{"formula": "NaGdTiO4", "sg": "Pbcm", "xc": "r2SCAN", "mean atoms-in-molecules (AIM) basin volume for Na [Å³]": 9.0, "mean atoms-in-molecules (AIM) basin volume for Gd [Å³]": 14.2, "mean atoms-in-molecules (AIM) basin volume for Ti [Å³]": 7.0, "mean atoms-in-molecules (AIM) basin volume for O [Å³]": 14.5}
{"formula": "UB12", "sg": "Fm-3m", "xc": "r2SCAN", "6d-projected local density of states at the Fermi level per eV per uranium atom": 0.10, "5f-projected local density of states at the Fermi level per eV per uranium atom": 2.03, "2p-projected local density of states at the Fermi level per eV per boron atom": 0.083}
{"formula": "PdPtTe3", "sg": "R-3", "xc": "r²SCAN+rVV10", "plasma energy [eV]": 3.52, "v_F,rms [×10⁵ m/s]": 5.20, "ρλ [×10⁻¹⁶ Ω m²]": 21.7, "ħω_p,min [eV]": 3.40, "ω_p,max [eV]": 3.59, "product of resistivity and electron mean free path along the most favourable axis [×10⁻¹⁶ Ω m²]": 21.1}
{"formula": "Sr3Pd2Al", "sg": "P21/c", "xc": "r2SCAN", "E_f [eV/atom]": -0.51}
{"formula": "BaSrIn4", "sg": "P-6m2", "xc": "r2SCAN", "optical absorption per unit volume of a small spherical particle in water between 400 and 700 nm [μm²/μm³]": 16, "optical absorption per unit volume of a small spherical particle in water between 700 and 1350 nm [μm²/μm³]": 1.9}
{"formula": "YbIn2Se4", "sg": "Cccm", "xc": "r²SCAN+rVV10", "Se 4p electron count per atom (filled states)": 4.5, "Se 4p-band center vs. VBM (occupied states) [eV]": -3.82}
{"formula": "InSnAsSe", "sg": "P3m1", "xc": "r²SCAN+rVV10", "In 5s electron count per atom (filled states)": 1.1, "In 5s-band center vs. VBM (occupied states) [eV]": -6.31, "In 5p electron count per atom (filled states)": 1.6, "Sn 5s electron count per atom (filled states)": 1.3, "Sn 5s-band center vs. VBM (occupied states) [eV]": -7.98, "Sn 5p electron count per atom (filled states)": 2.4}
{"formula": "AsF5", "sg": "P6_3/mmc", "xc": "r²SCAN+rVV10", "average volume per atom [A^3/atom]": 13.7, "observed": "volume = 15.42 Å³/atom (diffraction)"}
{"formula": "BiZnO2F", "sg": "P2_1/m", "xc": "r²SCAN+rVV10", "elastic constant C46 [GPa]": -1.0}
{"formula": "YPt6Sb", "sg": "P4/mmm", "xc": "r2SCAN", "Y 4d electron count per atom (filled states)": 2.2, "centroid of the occupied Y 4d PDOS (E_F = 0) [eV]": -3.70, "Pt 5d electron count per atom (filled states)": 9.0, "centroid of the occupied Pt 5d PDOS (E_F = 0) [eV]": -3.38, "Sb 5s electron count per atom (filled states)": 1.7, "centroid of the occupied Sb 5s PDOS (E_F = 0) [eV]": -10.45}
{"formula": "Ti2CrAg", "sg": "P4/mmm", "xc": "r2SCAN", "bulk modulus [GPa]": 110}
{"formula": "In2CrF6", "sg": "C2/m", "xc": "r²SCAN+U+rVV10", "principal EFG component V_zz at the In site [×10²¹ V/m²]": -10.4, "η_Q(In)": 0.93, "modulus of the indium nuclear quadrupole coupling e²Qq/h [MHz]": 194, "highest ν_NQR(In) [MHz]": 30.0, "principal EFG component V_zz at the Cr site [×10²¹ V/m²]": 0.47, "η_Q(Cr)": 0.63}